First-principles data

C8H6BrN3O2 (P-1) ((001) in-plane biaxial strain of -1.2%) was studied in HSE06+D3(BJ), where its computed smallest direct gap equals 4.033 eV.
Within PET-OMat-S (machine-learned potential), Ba2In2O5 (Ima2) is found to have a volume of 17.7 Å³ per atom. As measured, it has a volume of 16.97 Å³/atom (diffraction).
Within SevenNet-l3i5+D3(BJ) (machine-learned potential), ZnAl2O4 (Cmcm) is found to have a lowest optical phonon at the zone centre (negative if imaginary) of 72.13 cm⁻¹.
Within MS1, UIrPb2 (Immm) (remark: doubtful: it includes the strain energy of another functional's geometry) is found to have an energy of formation of 0.21 eV per atom.
Pt2Ru2GeSi3 (Pm) was studied in MACE-MPA-0 (machine-learned potential), where its bulk modulus equals 176 GPa.
Within PBEsol+DMFT, MnFe6Ge6 (Immm) is found to have a largest lasting moment of a d shell in the paramagnet of 3.641 μB and a largest instantaneous moment of a d shell of 3.766 μB.
LiZn2ScO4 (I-42m) (in the unit cell of LiZn2GaO4) was studied in DFT (PBEsol), where its computed smallest direct gap equals 2.912 eV.
In2Ni3As (R-3m) (in the unit cell of Mg2Ni3As) was studied in DFT-LDA, where its density of states within about 0.2 eV of the Fermi level equals 0.488 states/eV per atom.
LuBiO4 (I41/a) was studied in BEEF-vdW, where its volume equals 13.4 Å³ per atom.
Cd5Cu (Cmmm) was studied in PET-OMAD-S (machine-learned potential), where its shear modulus (Hill average) equals 7.65 GPa, its Young's modulus (Hill average) equals 22.14 GPa, its energy relative to the P4/mmm structure equals 23.03 meV/atom, its Poisson's ratio (Hill average) equals 0.447, its longitudinal speed of sound in a polycrystal equals 2.930 km/s and its transverse speed of sound in a polycrystal equals 0.910 km/s.
CdSiAsN (I212121) was studied in r2SCAN meta-GGA, where its energy of formation equals -0.29 eV per atom.
Within DFT (PBEsol), YTiTa2O8 (I-4) is found to have a volume of 11.1 Å³ per atom.
LaMgBi2 (I4/mmm) was studied in rev-vdW-DF2+U (remark: doubtful), where its density of states within about 0.2 eV of the Fermi level equals 0.537 states/eV per atom.
Within r²SCAN+D3(BJ)-ATM, C6H12Se2 (P-1) (at 0.5 gigapascals) is found to have a mean electron mass of 2.48 electron masses.
RbFeI3 (P63/mmc) (↑↑↓↓ spin order) was studied in HSE12s, where its largest spin moment on one atom equals 3.640 μB.
Within MACE-MPA-0 (machine-learned potential), RbMgBiCl6 (P312) (at 4.5 gigapascals) is found to have a volume of 27.4 Å³ per atom.
TiGe (Cmmm) (on the lattice of TiSi) was studied in PET-OMat-S (machine-learned potential), where its lowest optical phonon at the zone centre (negative if imaginary) equals 115.2 cm⁻¹.
Within DFT (PBEsol), Rb2IrBr5 (P4/mmm) is found to have a volume of 33.5 Å³ per atom.
Zn3CuO (Pm-3m) was studied in HSE06 hybrid DFT (remark: doubtful: it includes the strain energy of another functional's geometry), where its energy of formation equals -0.08 eV per atom.
MnSn6 (Cmcm) was studied in PET-OMat-S (machine-learned potential), where its energy of formation equals 0.11 eV per atom.
Co2Al2Cu3 (I4mm) was studied in PET-OMat-S (machine-learned potential), where its bulk modulus equals 150 GPa.
Within DFT (PBEsol), La2Al2Pb3Ge (P3m1) is found to have a lattice constant a of 4.843 Å, a lattice constant c of 10.83 Å, a density of 7.744 g/cm³, a mean distance to the nearest neighbour of 2.943 Å, a shortest distance from Pb to its first shell of neighbours of 2.809 Å and a longest distance from Pb to its first shell of neighbours of 2.867 Å.
Within DD-r²SCANH, AuS2Cl (C2221) (uniaxial [100] strain of -0.5%) is found to have a computed smallest direct gap of 2.031 eV and a median energy of the optical transitions of 3.586 eV.
YZnIn (Imm2) was studied in HSE06 hybrid DFT, where its density of states within about 0.2 eV of the Fermi level equals 0.393 states/eV per atom.
Within DFT (PBEsol), AuAgPd2In2 (P3m1) ((0001) in-plane biaxial strain of +1%) is found to have a density of states within about 0.2 eV of the Fermi level of 0.386 states/eV per atom and a mean in-plane stress, positive in tension of 2.598 GPa.
Within r2SCAN meta-GGA, MgTiSi2O7 (C2) is found to have a computed band gap of 3.71 eV.
Within DFT (PBEsol), Ti2Cr (I4/mmm) ((001) in-plane biaxial strain of +1.5%) is found to have a density of states within about 0.2 eV of the Fermi level of 1.775 states/eV per atom, a mean Fermi velocity of 2.393 10⁵ m/s, an energy relative to the unstrained cell of 5.065 meV/atom and a mean in-plane stress, positive in tension of 3.449 GPa.
SrBiSeS (R3m) was studied in mBEEF, where its energy of formation equals -1.02 eV per atom.
Within HSE06 hybrid DFT, Mg4Cd4S7Se (P3m1) (on the lattice of Mg4Zn4S7Se) is found to have a computed band gap of 3.16 eV.
Within PET-OMat-S (machine-learned potential), PtGe2SeTe2 (Imm2) is found to have a lowest optical phonon at the zone centre (negative if imaginary) of 36.55 cm⁻¹.
Within HSE06 hybrid DFT, CsGdS2 (R-3m) is found to have a volume of 29.9 Å³ per atom. Experiment gives CsGdS2 (R-3m) a volume of 29.41 Å³/atom (293 K, diffraction).
Within HSE06 hybrid DFT, rocksalt barium sulfide (Fm-3m) ((111) in-plane biaxial strain of +0.8%) is found to have a computed smallest direct gap of 3.275 eV. When unstrained BaS (NaCl type, Fm-3m) is measured, the smallest direct gap is 3.94 eV (single crystal, 2 K, direct gap at X point).